DFT results

According to LDA, tetragonal CaHf2Ir2 (space group I4/mmm, no. 139) has an average volume per atom of 20.8 Å^3/atom.

According to GFN1-xTB (tight binding), trigonal ordered AlP0.25As0.75 (space group P3m1, no. 156) has a C44 of 24.08 GPa, a Poisson's ratio (Hill) of 0.307, a theoretical Vickers hardness (H_v, empirical model) of 4.546 GPa, a polycrystalline longitudinal sound velocity of 5.551 km/s, a transverse wave speed c_T in a polycrystalline solid of 2.931 km/s and a Debye temperature (elastic) of 350.6 K.

According to r²SCAN, triclinic KSnS3 (space group P-1, no. 2) (-4.5% (001) biaxial strain) has a wavenumber of the lowest-lying optical phonon at the Brillouin zone centre (negative if imaginary) of 64.78 cm^-1.

According to HSE06+D3, monoclinic ordered SiSe0.5S1.5 (space group P21, no. 4) has a D_calc of 2.557 g cm⁻³, a mean nearest-neighbor separation of 2.149 Å, an a of 6.028 Å, a lattice parameter b of 7.881 Å, a lattice parameter c of 6.540 Å and a β (conventional cell) of 104.7 deg.

At the HSE06+BSE level, orthorhombic Li2MgBr4 (space group Cmmm, no. 65) (applied [100]–[001] shear of +0.75%) shows a refractive index at 589 nm including excitonic effects of 2.027.

At the GGA-PBEsol level, hexagonal Ba2Zn2SiPb (space group P-6m2, no. 187) (applied [1-100]–[11-20] shear of +2.25%) (remark: without LO-TO splitting) shows a highest optical phonon frequency at Γ of 229 cm^-1.

When CuInW2O8 (C2/c) is measured, the volume is 11.68 Å³/atom (diffraction). At the r²SCAN+D3(BJ)-ATM level, monoclinic CuInW2O8 (space group C2/c, no. 15) shows an average volume per atom of 11.5 Å^3/atom.

According to revTPSS, hexagonal MgHf2C (space group P63/mmc, no. 194) has a N(E) within ~0.2 eV of E_F of 0.669 states/eV per atom.

According to HSE, tetragonal NiSn4 (space group I4/mmm, no. 139) (-1.2% (001) biaxial strain) (remark: without LO-TO splitting) has a highest optical phonon frequency at Γ of 177 cm^-1.

At the GGA-PBEsol level, tetragonal La2Zn2AsSbO2 (space group P4mm, no. 99) (+1.6% (001) biaxial strain) shows an average volume per atom of 19.8 Å^3/atom.

According to HSE, tetragonal LiIn2SbS2 (space group I-4m2, no. 119) has a calculated electronic band gap of 0.71 eV.

At the GGA-PBEsol level, hexagonal Nb4ZnSiC2 (space group P-6m2, no. 187) shows an E_form of -0.53 eV/atom.